ThPt2Si2 (P4/nmm): theory against experiment

Lattice constant a
- calculated, r2SCAN: 4.276 Å
- experiment: 4.255 Å (diffraction)

Lattice constant c
- calculated, r2SCAN: 9.803 Å
- experiment: 9.784 Å (diffraction)